Poisson's ratio: theory against experiment

rock-salt UN
- measured: 0.263 (NaCl type)
- measured: 0.24 (cubic)
- calculated, DFT-LDA: 0.38
- calculated, GGA-PBEsol: 0.366
- calculated, MACE-MPA-0 (machine-learned potential): 0.343

Mg2Si (Fm-3m)
- measured: 0.18
- calculated, HSE: 0.165
- calculated, PBE0: 0.165
- calculated, DFT-LDA: 0.177

C14 CaMg2
- measured: 0.22 (single crystal, from measured single-crystal elastic constants)
- calculated, PET-OMat-S (machine-learned potential): 0.299
- calculated, r²SCAN: 0.21

C40 TaSi2 (P6422)
- measured: 0.1892 (single crystal, resonant ultrasound spectroscopy)
- measured: 0.19 (295 K, resonant ultrasound spectroscopy)
- calculated, PET-OMat-S (machine-learned potential): 0.212
- calculated, r²SCAN: 0.186
- calculated, HSE: 0.187

alpha-GeTe
- measured: 0.27 (resonant ultrasound spectroscopy at room temperature)
- measured: 0.25 (rhombohedral, ceramic, 300 K, derived from ultrasonic sound velocities)
- calculated, GGA-PBE: 0.204
- calculated, r²SCAN: 0.197
- calculated, GGA-PBEsol: 0.198

cubic perovskite BaSnO3
- measured: 0.22 (cubic, ceramic)
- calculated, GGA-PBEsol: 0.235
- calculated, PBE0: 0.237
- calculated, GGA-PBE: 0.227

T1-Mo5Si3
- measured: 0.278 (single crystal, average of single-crystal elastic constants)
- calculated, r²SCAN: 0.28

omega-phase Zr
- measured: 0.311 (ultrasonic velocities)
- calculated, GGA-PBE: 0.297
- calculated, DFT-LDA: 0.323
- calculated, PW91: 0.302

rutile-type NiF2
- measured: 0.331 (rutile, 300 K, Hill average from single-crystal elastic constants, ultrasonic pulse)
- calculated, GGA-PBEsol: 0.349
- calculated, r²SCAN: 0.352
- calculated, GGA-PBE: 0.333

cubic Laves phase CeAl2
- measured: 0.168
- calculated, DFT-LDA: 0.266
- calculated, GGA-PBEsol: 0.236
- calculated, GGA-PBE: 0.221

xenotime HoPO4
- measured: 0.299 (polycrystal, 98% dense)
- calculated, HSE: 0.303
- calculated, DFT-LDA: 0.316
- calculated, PBE0: 0.304

hcp Sc (P63/mmc)
- measured: 0.279 (polycrystal, 295 K)
- measured: 0.27 (polycrystal, 298 K)
- measured: 0.28 (α)
- calculated, GGA-PBEsol: 0.25
- calculated, GGA-PBE: 0.256
- calculated, HSE: 0.219

CsCl-type ZrCo
- measured: 0.338 (polycrystal, ultrasonic)
- calculated, r²SCAN: 0.28

fcc Ir (Fm-3m)
- measured: 0.26
- calculated, r²SCAN: 0.239
- calculated, GGA-PBEsol: 0.241
- calculated, GGA-PBE: 0.239

In4Se3 (Pnnm)
- measured: 0.25 (powder, ultrasonic sound velocities)
- calculated, r2SCAN+rVV10: 0.27

Al (Fm-3m)
- measured: 0.33 (>99.5% pure)
- measured: 0.34 (pure, soft)
- calculated, GGA-PBE: 0.321
- calculated, GGA-PBEsol: 0.317
- calculated, r²SCAN: 0.294